First-principles data

Formula  Space group  Case  Method  Remark  Result  measured
InN4Sc2Y  P2/m  -  PET-MAD-S 1.6 (machine-learned potential)  -  polycrystalline shear modulus in the Voigt-Reuss-Hill approximation 120.7 GPa; Hill Young's modulus EH 294.7 GPa; Poisson's ratio (Voigt–Reuss–Hill average) 0.221; vL (polycrystal) 7.622 km s⁻¹; polycrystalline transverse sound velocity 4.560 km s⁻¹; Debye temperature from elastic wave velocities 647.2 K  -
cristobalite-like boron orthophosphate  -  -  DFT-PBE  -  a 4.440 Å; length of lattice vector c 6.711 Å; theoretical density 2.656 g/cm³; nearest-neighbor distance averaged over all atoms 1.485 Å  a = 4.332, c = 6.64 Å (high-cristobalite type, X-ray diffraction), density 2.802 g/cm³ (high-cristobalite type, X-ray density)
CuAu-ordered Ga2PAs  P-4m2  -  PET-OMAD-S (machine-learned potential)  -  elastic stiffness coefficient c44 53.42 GPa; Poisson's ratio (Voigt–Reuss–Hill average) 0.261; empirically predicted hardness HV 6.146 GPa; vL (polycrystal) 5.139 km s⁻¹; polycrystalline transverse sound velocity 2.922 km s⁻¹; Debye temperature from elastic wave velocities 348.5 K  -
FeMnNi6  P4/mmm  +3.6% strain along the [001] axis, no transverse cell relaxation  DFT-PBE  -  electronic density of states near the Fermi level (within about 0.2 eV) 0.740 states/eV per atom; spin polarisation in the vicinity of the Fermi level -45.67 %; highest spin moment of any atom 3.401 Bohr magnetons; E_strain 11.42 meV/atom; σ_uniaxial (tensile > 0) 8.710 GPa  -
CCr2N  P-6m2  -1.2% (10-10) biaxial strain  DFT-PBE  -  electronic density of states near the Fermi level (within about 0.2 eV) 0.445 states/eV per atom  -
BaSrRuPbO6  I-4  -  DFT-PBE  -  electronic density of states near the Fermi level (within about 0.2 eV) 0.209 states/eV per atom; spin polarisation in the vicinity of the Fermi level 14.44 %; highest spin moment of any atom 1.291 Bohr magnetons  -
SeTe  C2  ordered C2 structure with 100% unlike-atom pairs  DFT-PBE  doubtful: it includes the strain energy of another functional's geometry  formation energy from the elements 0.0 eV per atom  -
ordered PtGe0.5Si0.5  Pmn21  under 5 GPa pressure  DFT-PBEsol  -  V/N 15 Å³ per atom  -
InSc2  P63/mmc  +1% (11-20) biaxial strain  MACE-MPA-0 (machine-learned potential)  -  V/N 24 Å³ per atom  -
Ba3SeTe2  P3m1  P3m1 order with 12% unlike pairs  DFT-PBEsol  -  V/N 40 Å³ per atom  -
Cd4S6Si  Cc  -  DFT-PBEsol  -  V/N 23 Å³ per atom  volume 22.78 Å³/atom (diffraction)
AlGa2InSe6  Cm  -  DFT-PBEsol  -  harmonic mean of the directional hole effective masses 0.862 m_e  -
Si5Ge4Sn  R3m  at 4 GPa  DFT-PBEsol  -  electronic density of states near the Fermi level (within about 0.2 eV) 0.101 states/eV per atom  -
WTeO3Se3  Cmm2  at 4 GPa  DFT-PBE  -  electronic density of states near the Fermi level (within about 0.2 eV) 0.470 states/eV per atom  -
InAl3O6  R3  -  optB88-vdW  -  harmonic mean of the directional hole effective masses 2.362 m_e  -
Gd3Ni6Si2  Im-3m  -  PBE+U  -  V/N 16 Å³ per atom  -